According to HSE06, orthorhombic InMgF<sub>5</sub> (Immm) has a computed lowest direct band-gap energy E<sub>dir</sub> of 6.530 eV.
At the revPBE0 level, orthorhombic AgLaSrS<sub>2</sub>Se (Cmcm) shows a computed lowest direct band-gap energy E<sub>dir</sub> of 3.483 eV.
At the rVV10 level, triclinic C<sub>6</sub>H<sub>12</sub>Te<sub>2</sub> (P-1) (in the unit cell of C<sub>6</sub>H<sub>12</sub>Se<sub>2</sub>) shows a computed lowest direct band-gap energy E<sub>dir</sub> of 1.084 eV.
At the HSE06 level, orthorhombic K<sub>4</sub>Au<sub>2</sub>PBi (Amm2) (-1% uniaxial deformation along [100]) shows a computed lowest direct band-gap energy E<sub>dir</sub> of 1.577 eV, a hole effective mass m<sub>h</sub>* harmonically averaged over directions of 1.129 m_0, a total energy per atom referenced to zero strain of 0.129 meV per atom and a stress along the uniaxial loading direction (positive for tension) of -0.101 GPa.
At the LAK level, rhombohedral Ga<sub>2</sub>BaP<sub>2</sub>O<sub>7</sub> (R32) (remark: doubtful: the cell's symmetry or starting geometry may have kept it from a lower structure) shows a computed lowest direct band-gap energy E<sub>dir</sub> of 3.919 eV.
According to mBJ, rhombohedral Al<sub>3</sub>ScN<sub>4</sub> (R3m) has a computed lowest direct band-gap energy E<sub>dir</sub> of 4.264 eV.
At the HSE06 level, Ba3SrPo4 (Pm-3m) shows a computed lowest direct band-gap energy E<sub>dir</sub> of 2.132 eV, a polycrystalline shear modulus in the Voigt-Reuss-Hill approximation of 16.53 GPa, an aggregate Young's modulus Y (VRH) of 41.29 GPa, an elastic stiffness c11 of 65.92 GPa, an elastic stiffness c12 of 8.18 GPa and an elastic stiffness c44 of 11.17 GPa.
According to TASK, tetragonal ZrSr<sub>2</sub>O<sub>2</sub>Se<sub>2</sub> (I4/mmm) has a computed lowest direct band-gap energy E<sub>dir</sub> of 2.848 eV.
According to HSE06, AgSnTlS3 (Cmcm) (+1.6% biaxial strain in the (001) plane, other dimensions held) has a computed lowest direct band-gap energy E<sub>dir</sub> of 1.091 eV and a median optical excitation energy of 4.159 eV.
At the GW (G₀W₀@PBEsol) level, triclinic C<sub>51</sub>H<sub>33</sub>Cl<sub>3</sub>O<sub>4</sub>S<sub>4</sub> (P1) (external pressure of 2 GPa) shows a computed lowest direct band-gap energy E<sub>dir</sub> of 4.366 eV.
According to vdW-DF2, tetragonal Sr<sub>4</sub>Sb<sub>2</sub>O (I4mm) has a computed lowest direct band-gap energy E<sub>dir</sub> of 1.241 eV.
According to HSE06, monoclinic NbLaBa<sub>2</sub>O<sub>6</sub> (C2/m) (strained +3% in shear between [010] and [100]) has a computed lowest direct band-gap energy E<sub>dir</sub> of 4.746 eV, a total energy per atom referenced to zero strain of 1.484 meV per atom and a tangential stress of 1.057 GPa.
At the rev-vdW-DF2 level, tetragonal ThNI (P4/nmm) shows a computed lowest direct band-gap energy E<sub>dir</sub> of 2.585 eV.
According to evGW@r²SCAN, monoclinic InSb<sub>3</sub>S<sub>2</sub>Te<sub>4</sub> (Pm) ((001) biaxial strain, ε = +1%) has a computed lowest direct band-gap energy E<sub>dir</sub> of 1.039 eV.
At the N12 level, SnPb7Se4Te4 (Pm) shows a computed lowest direct band-gap energy E<sub>dir</sub> of 0.390 eV.
At the TASK level, monoclinic B<sub>6</sub>As<sub>5</sub>Sb (Pm) ((100) biaxial strain, ε = -3%) shows a computed lowest direct band-gap energy E<sub>dir</sub> of 1.355 eV.
At the HSE06 level, scheelite-type WPbO<sub>4</sub> shows a computed lowest direct band-gap energy E<sub>dir</sub> of 4.415 eV. When it is measured, the optical gap is 4.3 eV (exciton peak from polarized reflectivity).
At the r2SCAN level, CuGaC4N4 (P-43m) shows a computed lowest direct band-gap energy E<sub>dir</sub> of 3.440 eV.
At the HSE06 level, rhombohedral AlScYLaO<sub>6</sub> (R3) ((0001) biaxial strain, ε = -0.8%) shows a computed lowest direct band-gap energy E<sub>dir</sub> of 6.461 eV.
At the PBEsol+D3(BJ) level, trigonal Al<sub>2</sub>Ca<sub>2</sub>Se<sub>5</sub> (P-3m1) shows a computed lowest direct band-gap energy E<sub>dir</sub> of 0.836 eV.
At the r²SCANh level, rhombohedral InLaS<sub>2</sub> (R-3m) (external pressure of 1 GPa) shows a computed lowest direct band-gap energy E<sub>dir</sub> of 2.726 eV.
At the TPSS level, hexagonal BaS (P6<sub>3</sub>/mmc) (strained +2.25% in shear between [0001] and [11-20]) shows a computed lowest direct band-gap energy E<sub>dir</sub> of 2.388 eV. Experiment gives unstrained BaS (phase not stated) a smallest direct gap of 3.94 eV (2 K, at X).
According to LDA, rhombohedral Sr<sub>2</sub>SBr<sub>2</sub> (R-3m) has a computed lowest direct band-gap energy E<sub>dir</sub> of 3.691 eV.
At the HSE06+D3 level, CCl3F3Si (C2/m) shows a computed lowest direct band-gap energy E<sub>dir</sub> of 7.931 eV.
According to HSE06, Cu2ZnGeTe4 (Ama2) (-0.75% uniaxial strain along [010]) has a computed lowest direct band-gap energy E<sub>dir</sub> of 0.360 eV.
At the DD-r²SCANH level, C16H11BrO (P21/c) shows a computed lowest direct band-gap energy E<sub>dir</sub> of 3.865 eV.
At the HSE06 level, rhombohedral Al<sub>2</sub>In<sub>2</sub>ScN<sub>5</sub> (R3m) (in the unit cell of ScIn<sub>2</sub>Ga<sub>2</sub>N<sub>5</sub>) shows a computed lowest direct band-gap energy E<sub>dir</sub> of 1.813 eV.
According to DSH, monoclinic C<sub>6</sub>H<sub>3</sub>Cl<sub>2</sub>NO<sub>2</sub> (P2<sub>1</sub>/m) (external pressure of 6 GPa) has a computed lowest direct band-gap energy E<sub>dir</sub> of 4.101 eV.
According to HISS, tetragonal In<sub>2</sub>CS (P-4m2) has a computed lowest direct band-gap energy E<sub>dir</sub> of 1.615 eV and a hole effective mass m<sub>h</sub>* harmonically averaged over directions of 0.287 m_0.
According to PBEsol, tetragonal Li<sub>3</sub>PO<sub>4</sub> (I-42m) has a computed lowest direct band-gap energy E<sub>dir</sub> of 6.508 eV. As measured, Li3PO4 (γ, Pnma) has a band gap of 8.0 eV (single crystal).
According to BEEF-vdW, monoclinic Sb<sub>2</sub>O<sub>3</sub> (P2<sub>1</sub>/m) (external pressure of 6 GPa) has a computed lowest direct band-gap energy E<sub>dir</sub> of 2.561 eV. In experiments on Sb2O3 (Pccn) at ambient pressure, the band gap is 3.32 eV (powder, UV-Vis diffuse reflectance).
According to PBEsol+D3(BJ), monoclinic AlIn<sub>2</sub>As<sub>3</sub> (Cm) has a computed lowest direct band-gap energy E<sub>dir</sub> of 0.303 eV.